PbS5 [P21/m]; optB86b-vdW; volume 24.8 Å³/atom
Ge2As2Te5 [#164]; rev-vdW-DF2; volume 27.5 Å³/atom
Ca4FeO5 [#12]; r2SCAN+U; volume 13.0 Å³/atom
NiGaAl2 [Pnma]; r²SCAN; volume 14.4 Å³/atom
Ta6AlSn [#200]; GGA-PBEsol; volume 17.7 Å³/atom
Cs12BaSn5I12 [P3m1]; r²SCAN; volume 53.1 Å³/atom
NaCuO2 (sodium cuprate(III)) [#59]; r2SCAN+U; volume 11.2 Å³/atom; vs experiment: NaCuO2 (C2/m): volume 11.44 Å³/atom (diffraction)
SnGeSe4 [#91]; r²SCAN; volume 25.2 Å³/atom
AlSi3C3N [#31]; HSE; volume 10.3 Å³/atom
Sr4SnTe5 [#166]; r2SCAN+rVV10; volume 36.1 Å³/atom
RuPo2 [Pa-3]; r²SCAN; volume 25.0 Å³/atom
Bi8Sb [#164]; r2SCAN+rVV10; volume 33.3 Å³/atom